formula; symmetry; system; experiment; functional; volume per atom [Å³/atom]
Co8RhS8; Fm-3m; -; -; r²SCAN; 14.0
In₀.₅Ga₀.₅Se; P6̄m2; random-alloy phase; -; r2SCAN+rVV10; 27.0
Nb3SeI3Br3Cl; P3m1; -; -; r2SCAN+rVV10; 27.9
CoAl₀.₅Zr₀.₅; Pm3̄m; random-alloy phase; -; r²SCAN; 14.0
columbite NiNb₂O₆; -; -; volume = 11.09 Å³/atom (diffraction); r2SCAN+U; 11.2
CoPd₂Te₆; C2/m; -; -; r2SCAN+rVV10; 23.9
Y0.75Sc0.25Ni4As2; P42/mnm; random alloy; -; r²SCAN; 13.7
CdSn₀.₃₆₇Si₀.₆₃₃P₂; I4̄2d; random-alloy phase; -; r2SCAN+rVV10; 22.5